Formula; Symmetry; System; Method; Remark; Result; experimental value
RhY₂Ge; Amm2; -; r2SCAN-L; -; "DOS near EF (about ±0.2 eV) 0.710 states/eV per atom; mean Fermi velocity ⟨vF⟩ 3.120 10⁵ m/s"; -
CrB-type vanadium monoboride; -; -1.2% biaxial strain parallel to (100); PET-OMAD-S (machine-learned potential); -; cell volume per atom 8.7 Å^3/atom; unstrained VB (Cmcm): volume = 9.43 Å³/atom (diffraction)
SnMg₂GeO₆; R3; -; PBEsol; -; ε(0) 10.8; -
Al₃Cu₂; P3̄m1; same cell size and shape as Pt₂Al₃; LDA; -; DOS near EF (about ±0.2 eV) 0.325 states/eV per atom; -
cotunnite HfO2; Pnma; -; G0W0+BSE; -; refractive index at 589 nm including excitonic effects 2.354; HfO2 (phase not stated): refractive index = 1.95 (infrared)
Cs₃FrI₄; Cmmm; -; PET-MAD-S 1.6 (machine-learned potential); -; lowest zone-center optical phonon frequency (negative if imaginary) 17.93 cm⁻¹; -
Mg₂GeSiAs₄; I4̄; -; SevenNet-l3i5 (machine-learned potential); -; "GH 18.96 GPa; VRH Young's modulus 51.25 GPa; elastic stiffness coefficient c11 82.05 GPa; elastic stiffness coefficient c12 51.76 GPa; elastic stiffness coefficient c13 48.35 GPa; elastic stiffness coefficient c33 63.59 GPa"; -
TaRbOBr₄; C2; -; SevenNet-l3i5+D3(BJ) (machine-learned potential); -; bulk modulus K 18 GPa; -
CaYCuZn; F-43m; -; r2SCAN; -; "density 4.850 g/cm^3; average nearest-neighbor distance 3.061 Å; a-axis length 7.069 Å; ⟨d⟩ from the Zn site to its 8 NNs 3.061 Å"; -
BiSb₃SeTe₅; Pm; -; rVV10; -; bulk modulus K 34 GPa; -
Zn₃Cu₃Mg₂; Amm2; -; r2SCAN; -; cell volume per atom 14.3 Å^3/atom; -
ScSb (scandium antimonide); P6₃/mmc; P = 2 GPa; PBEsol; -; cell volume per atom 24.3 Å^3/atom; ScSb (Fm-3m) at ambient pressure: volume = 24.87 Å³/atom (diffraction)
Fr3Cs3H2Cl4; C2/m; -; OFR2; -; calculated minimum direct band gap 2.981 eV; -
Pt₂Ge; I4/mmm; -; PBEsol; -; lowest zone-center optical phonon frequency (negative if imaginary) 107.9 cm⁻¹; -
InB₃As₂Sb₂; R3m; -; PET-MAD-S 1.6 (machine-learned potential); -; bulk modulus K 88 GPa; -
PtI2Br2; P2/m; -; HSE06+D3(BJ); -; lowest zone-center optical phonon frequency (negative if imaginary) 35.72 cm⁻¹; -
HgB2C8N8; P-3m1; -1.5% biaxial strain in the (0001) plane; r2SCAN+D3(BJ); -; cell volume per atom 16.1 Å^3/atom; -
Cs2ThBr5I; I4mm; -0.8% uniaxial strain along [100]; PBEsol; -; cell volume per atom 39.8 Å^3/atom; -
CdGeTeO₆; P312; -; AK13; -; direction-averaged hole mass mh (harmonic mean) 1.295 mₑ; -
Mo₂HfWS₈; P6̄m2; -; rVV10; -; "DOS near EF (about ±0.4 eV) 0.121 states/eV per atom; GH 28.13 GPa; VRH Young's modulus 71.97 GPa; elastic stiffness coefficient c11 181.3 GPa; elastic stiffness coefficient c12 62.88 GPa; elastic stiffness coefficient c13 11.45 GPa"; -
BaSe₃ (barium triselenide); P4̄2₁m; P = 1 GPa; r2SCAN; -; cell volume per atom 28.2 Å^3/atom; BaSe3 (P-421m) at ambient pressure: volume = 28.15 Å³/atom (diffraction)
PtRu₂W; P4/mmm; -; HSE06; -; calculated E_gap 0.00 eV; -
BaGeN₂; P4/nmm; -; MS1; -; enthalpy of formation -0.29 eV per atom; -
S; Cmme; -; LDA; "doubtful: it relaxed to a cell whose proportions differ from the given one's by over 8%; without LO-TO splitting"; highest optical phonon frequency at Γ 726 cm⁻¹; S (Fddd): highest zone-centre phonon = 476.8 cm⁻¹ (vibrational spectroscopy below 20 K)